Computed values

formula, symmetry, system, theory, remark, volume [Å^3/atom], measured
Mg2Nb2IBr7, Cm, -, BEEF-vdW, -, 29.4, -
Cd2Hg2ZnSe5, Cm, +1.5% biaxial strain in the (001) plane, PBEsol, -, 27.4, -
Cs2AgCl, Cmcm, -, PBEsol, -, 42.4, -
HfTi2SiC4, P3m1, (0001) plane strained biaxially by +0.8%, PBEsol, -, 12.9, -
full-Heusler ScPd2Sn, -, +2% [001] uniaxial strain, SCAN+rVV10, -, 17.2, unstrained ScPd2Sn (Fm-3m): volume 17.19 Å³/atom (diffraction)
Na3TeF, Pm-3m, -1.6% biaxial strain in the (001) plane, r2SCAN, -, 19.9, -
Li2AuIn, F-43m, -, r2SCAN, -, 17.0, volume 16.90 Å³/atom (diffraction)
Sc2GaZr3N6, C2/m, -, HSE06, -, 11.4, -
In3GaSbAs3, Amm2, +3.6% biaxial strain in the (100) plane, HSE06, -, 30.1, -
CaInAlTe4, P4/nbm, -, r²SCANh+SOC, -, 33.7, -
MgZnGa, I4mm, -, SCAN+rVV10, -, 17.2, -
WAlS4, P21/c, -, PET-OMAD-S (machine-learned potential), -, 17.7, -
Al3PAs2, I-4m2, -, PBEsol+D3, -, 21.8, -
Sc2GaAlN4, P4/mmm, (001) plane strained biaxially by -2.4%, r2SCAN, -, 10.0, -
V4SnN2Se, P-6m2, -, LDA+U, doubtful, 12.6, -
MoNbAl2, P4/mmm, -, PET-OMAD-S (machine-learned potential), -, 15.7, -